First-principles data

formula  symmetry  functional  average volume per atom [Å³/atom]  observed
Ni2In-type SrF2  -  DFT-HSE06  14.4  SrF2 (Fm-3m): volume 15.54 Å³/atom (diffraction)
orthorhombic Lu2Cd2O5  Cmcm, no. 63  DFT-HSE06  13.3  -
SrCaNi8Sn4  I422  DFT-r2SCAN  16.6  -
tetragonal ZrMnSiH  P4/nmm, no. 129  DFT-PBE  12.2  -
hexagonal Ti3Fe3Si2B  P-62m, no. 189  DFT-r2SCAN  12.1  -
cubic Tl2NiVCl6  Fm-3m, no. 225  r²SCAN+rVV10  23.0  -
tetragonal Li4MgNiSn2  P-4m2, no. 115  DFT-r2SCAN  16.8  -
trigonal Ba2CuO2Cl  P-3m1, no. 164  r²SCAN+rVV10  24.6  Ba2CuO2Cl (R-3m): volume 24.99 Å³/atom (diffraction)